DFT results

* Li2PdAl in F-43m: RPBE a-axis length 6.1697 Å [lab value: a = 6.033 Å (diffraction)]
* YAu2 in I4/mmm: RPBE a-axis length 3.7905 Å, cell length c 9.155 Å [lab value: a = 3.691, c = 8.959 Å (MoSi2 type)]
* polar orthorhombic (Pca21) Hf0.5Zr0.5O2 with Y on 3.12% of the cation sites and Ta on 3.12% of the cation sites, stress-free, one quasi-random Hf15Zr15YTaO64 cell: r2SCAN (remark: not checked against measurements) a-axis lattice parameter 5.271 Å, b 5.056 Å, cell length c 5.084 Å
* wurtzite AlN with Mg on 16.7% of the cation sites and Si on 16.7% of the cation sites, (0001) film at 0% biaxial strain, one quasi-random Al32Mg8Si8N48 cell: LDA (remark: not checked against measurements) a-axis lattice parameter 3.100 Å, cell length c 4.954 Å
* zinc blende GaN with Mg on 12.5% of the cation sites and Zr on 12.5% of the cation sites, stress-free, one quasi-random Ga36Mg6Zr6N48 cell: LDA (remark: not checked against measurements) a-axis lattice parameter 4.541 Å
* (Y, Al) co-substituted perovskite CaTiO3 (4 Y on Ca sites and 4 Al on Ti sites per 8 formula units), SG P1, 1 SQS cell, unstressed, pc axes a ≤ b ≤ c: LDA (remark: not checked against measurements) cell length a 3.698 Å, lattice constant b 3.730 Å, unit-cell dimension c 3.730 Å, formula-unit volume 51.44 Å³
* wurtzite-type AlN with zinc substituted on 8.33% and tantalum on 4.17% of the cation sites, zero stress, one Al42Zn4Ta2N48 special quasirandom structure (SQS): HSE06 (remark: not checked against measurements) a-axis lattice parameter 3.134 Å, cell length c 5.006 Å
* Si-substituted Al0.75Sc0.25N in the rocksalt structure (cation-site occupancy: 18.8% Si, 6.25% compensating vacancies), zero stress, one Al24Sc12Si9N48 special quasirandom structure (SQS): PBEsol (remark: not checked against measurements) a-axis lattice parameter 4.159 Å
* wurtzite AlN with Mg on 8.33% of the cation sites and Zr on 8.33% of the cation sites, (0001) film at -3% biaxial strain, one quasi-random Al40Mg4Zr4N48 cell: PBEsol (remark: not checked against measurements) a-axis lattice parameter 3.087 Å, cell length c 5.122 Å
* LaRh3Ga2 in P6/mmm: r2SCAN a-axis length 5.649 Å, cell length c 3.797 Å
* (Sr, H) co-doped rutile TiO2 (1 Ti-site Sr and 2 interstitial H in 8 f.u.), lowest-energy configuration found, relaxed to zero stress, space group Cm, parent rutile axes with a ≤ b: LDA (remark: not checked against measurements; the rutile cell is partly reconstructed; one mode may be slightly unstable) cell length a 4.593 Å, lattice constant b 4.903 Å, unit-cell dimension c 3.009 Å, formula-unit volume 33.73 Å³, maximum angular distortion of the unit cell from 90° 5.4 degrees
* scandium-doped ZrO2 in the polar Pca2_1 phase, Sc on 6.25% of cation sites with compensating V_O on 1.56% of O sites, (111) growth plane, 0% biaxial strain, disorder represented by a single quasi-random Zr30Sc2O63 supercell: PBEsol (remark: not checked against measurements) a-axis lattice parameter 5.243 Å, b 5.045 Å, cell length c 5.089 Å
* wurtzite-type GaN with zinc substituted on 12.5% and molybdenum on 4.17% of the cation sites, zero stress, one Ga40Zn6Mo2N48 special quasirandom structure (SQS): LDA (remark: not checked against measurements) a-axis lattice parameter 3.174 Å, cell length c 5.154 Å
* the 180° domain wall on (11-20) in wurtzite Al0.750Yb0.250N, the armchair inversion boundary, one random arrangement of 240 sites: r²SCAN+rVV10 a-axis lattice constant of the single-domain state 3.263 Å, monodomain lattice parameter c 5.107 Å
* zinc blende Al0.67Sc0.33N with Y on 2.08% of the cation sites, stress-free, one quasi-random Al31Sc16YN48 cell: PBEsol (remark: not checked against measurements) a-axis lattice parameter 4.550 Å
* polar orthorhombic (Pca21) HfO2 with N on 1.56% of the anion sites and F on 1.56% of the anion sites, relaxed lattice, Hf32O62NF simulation cell: PBEsol (remark: not checked against measurements) a-axis lattice parameter 5.229 Å, b 5.022 Å, cell length c 5.050 Å
* wurtzite AlN alloyed with La at 8.33% of the cation sites, (0001) growth plane, -3% biaxial strain, disorder represented by a single quasi-random Al44La4N48 supercell: PBEsol (remark: not checked against measurements) a-axis lattice parameter 3.091 Å, cell length c 5.180 Å
* wurtzite-type AlN with calcium substituted on 8.33% and titanium on 8.33% of the cation sites, (0001) growth plane, -1% biaxial strain, disorder represented by a single quasi-random Al40Ca4Ti4N48 supercell: LDA (remark: not checked against measurements) a-axis lattice parameter 3.131 Å, cell length c 5.018 Å
* In-doped zinc-blende Al0.67Sc0.33N (8.33% of cations replaced), zero stress, one Al28Sc16In4N48 special quasirandom structure (SQS): PBEsol (remark: not checked against measurements) a-axis lattice parameter 4.580 Å
* LiRhIn2 in Fm-3m: PBEsol a-axis length 6.425 Å
* rutile TiO2–SiO2 with (100) superlattice ordering, 3 + 1 cation layers per period, relaxed at zero stress, P2/m, referred to the ideal rutile unit cell axes: r²SCAN+rVV10 (remark: not checked against measurements) cell length a 4.513 Å, lattice constant b 4.476 Å, unit-cell dimension c 2.878 Å, formula-unit volume 29.06 Å³, maximum angular distortion of the unit cell from 90° 0.6 degrees
* Li2PtIn in F-43m: PBEsol a-axis length 6.2933 Å
* 8-formula-unit anatase TiO2 cell containing 2 Y_Ti and 2 Cl_O, lowest-energy config. found, stress = 0, SG P-1, ideal anatase axes, a ≤ b: r²SCAN+rVV10 (remark: not checked against measurements; functionals give different forms of the anatase cell) cell length a 3.850 Å, lattice constant b 3.935 Å, unit-cell dimension c 10.654 Å, formula-unit volume 39.85 Å³, maximum angular distortion of the unit cell from 90° 6.5 degrees
* planar-constrained hexagonal h-Al0.75Sc0.25N with 8.33% of the cations replaced by Y, on a wurtzite-phase (0001) template at 0% epitaxial strain, single quasirandom Al32Sc12Y4N48 supercell: r²SCAN+rVV10 (remark: not checked against measurements) a-axis lattice parameter 3.284 Å, cell length c 4.567 Å
* zinc blende GaN with Yb on 33.3% of the cation sites, stress-free, one quasi-random Ga32Yb16N48 cell: PBEsol (remark: not checked against measurements) a-axis lattice parameter 4.706 Å
* tin-doped HfO2 in the polar Pca2_1 phase, Sn on 18.8% of cation sites, zero stress, one Hf26Sn6O64 special quasirandom structure (SQS): PBEsol (remark: not checked against measurements) a-axis lattice parameter 5.254 Å, b 5.014 Å, cell length c 5.056 Å
* beta-LiPb: RPBE (remark: the lattice has imaginary phonons at 295 K in one or more functionals) a-axis length 3.622 Å [lab value: a = 3.529 Å (β, CsCl type, high-temperature phase)]
* wurtzite-type Al0.75Sc0.25N containing O at 12.5% of anion sites and charge-balancing cation vacancies at 4.17% of cation sites, zero stress, one Al34Sc12N42O6 special quasirandom structure (SQS): PBEsol (remark: not checked against measurements) a-axis lattice parameter 3.235 Å, cell length c 4.967 Å
* rock-salt MgO with 2 Be for Mg in 16 formula units, one quasi-random cell, (001) film at 0% biaxial strain, space group Cm, pseudocubic axes a ≤ b: LDA (remark: not checked against measurements) cell length a 4.135 Å, lattice constant b 4.144 Å, unit-cell dimension c 4.135 Å, formula-unit volume 17.71 Å³, maximum angular distortion of the unit cell from 90° 0.5 degrees
* zinc-blende phase of Al0.75Sc0.25N in which magnesium substitutes for 2.08% of the cations and oxygen for 2.08% of the anions, zero stress, one Al35Sc12MgN47O special quasirandom structure (SQS): r²SCAN+rVV10 (remark: not checked against measurements) a-axis lattice parameter 4.494 Å
* L21 YAg2In: r2SCAN a-axis length 6.953 Å [lab value: a = 6.914 Å (diffraction)]
* layered hexagonal (held flat) Al0.67Sc0.33N with Gd on 12.5% of the cation sites, stress-free, one quasi-random Al26Sc16Gd6N48 cell: r²SCAN+rVV10 (remark: not checked against measurements) a-axis lattice parameter 3.517 Å, cell length c 4.452 Å